First-principles data

AgNi5 (space group Pmmm) by MACE-MPA-0 (machine-learned potential) → volume 12.1 Å³/atom
La2Zr2O5Te2 (space group I4/mmm), at 3 GPa by r2SCAN+rVV10 → theoretical smallest direct gap 1.081 eV
CaYSeS (space group R3m) by DFT (PBEsol) → density of states within about 0.2 eV of the Fermi level 0.342 states/eV per atom, mean Fermi velocity 6.363 10⁵ m/s
ZrNi2Ge (space group P63/mmc) by DFT (PBEsol) → bulk modulus 180 GPa
ordered Sc0.5Al0.5N (space group P3m1) by r2SCAN meta-GGA → lowest optical phonon at the zone centre (negative if imaginary) 211.7 cm⁻¹, mean lattice thermal conductivity at 300 K 71.63 W/(m K), lattice thermal conductivity across the c axis at 300 K 78.79 W/(m K), lattice thermal conductivity along the c axis at 300 K 57.31 W/(m K), mean lattice thermal conductivity at 300 K with a single isotope of each element 71.66 W/(m K)
ZnInGa3 (space group Cm) by r2SCAN meta-GGA → lowest optical phonon at the zone centre (negative if imaginary) 32.28 cm⁻¹
ordered Sn0.25Si0.75 (space group Pmmn), (010)-plane biaxial strain: -1.5% by r2SCAN meta-GGA → theoretical band gap 0.35 eV
α-cadmium sulphate by DFT-LDA → volume 11.6 Å³/atom [expt.: volume 12.12 Å³/atom (diffraction)]